Computed values

| crystal | symmetry | system | theory | remark | result | observed |
|---|---|---|---|---|---|---|
| SrBe2P2 | I4/mmm, #139 | - | GGA-PBEsol | doubtful | low-frequency dielectric constant 26.2 | - |
| VB3 | R-3m, #166 | - | TM | - | formation energy -0.41 eV atom⁻¹ | - |
| Hf2Ru6C | Fm-3m, #225 | - | r²SCAN | - | dimensionless electron–phonon coupling λel-ph 0.491; 300 K electron mean free path 6.120 nm | - |
| chalcopyrite MgSiP2 | - | -2% axial strain in the [110] direction | r²SCAN | - | min. optical phonon freq. at Γ (imag. as negative) 128.8 cm^-1; direction-averaged optical dielectric constant 7.710; polarization-averaged long-wavelength refractive index 2.777 | unstrained MgSiP2 (I-42d): electronic permittivity = 7.622 (single crystal, along c, ellipsometry) |